Simulation summary

| Compound | Space group | System | Method | Computed E$_g$ [eV] | lab value |
|---|---|---|---|---|---|
| ZrTiO4 | Pmc21 | - | SCAN0 | 5.45 | ZrTiO4 (alloy, Pbcn): band gap = 3.65 eV (diffuse reflectance at room temperature) |
| SiTiZr | #139 | +2.4% isotropic strain within the (001) plane | DFT-HSE06 | 0.00 | - |
| HfPd6In | P4/mmm | - | r2SCAN+SOC | 0.00 | - |
| AsIn$_8$P$_7$ | #160 | - | DFT (LDA) | 0.27 | - |
| S$_9$Sn$_4$TeZr | #156 | - | HSE06+D3(BJ) | 0.00 | - |
| Cl$_2$F$_2$InNa | #123 | - | DFT-HSE06 | 4.51 | - |
| C$_3$MoN$_3$Ti$_5$ | #156 | - | HISS | 0.00 | - |
| wurtzite boron phosphide | - | +1.6% axial strain in the [11$\bar{2}$0] direction | CAM-B3LYP | 4.70 | unstrained BP (F-43m): band gap = 2.0 eV (298 K) |
| Mo$_8$NbTaW$_2$ | #2 | -1.2% isotropic strain within the (100) plane | DFT-PBEsol | 0.00 | - |
| HgNa$_2$S$_2$ | #139 | with the lattice vectors of Na$_2$HgSe$_2$ | DD-RSH-CAM | 3.66 | - |
| Cd2HgBe2S5 | R3m | - | DFT-PBEsol | 0.96 | - |
| Ruddlesden–Popper Ba$_3$Hf$_2$S$_7$ | #139 | - | DFT-HSE06 | 1.53 | - |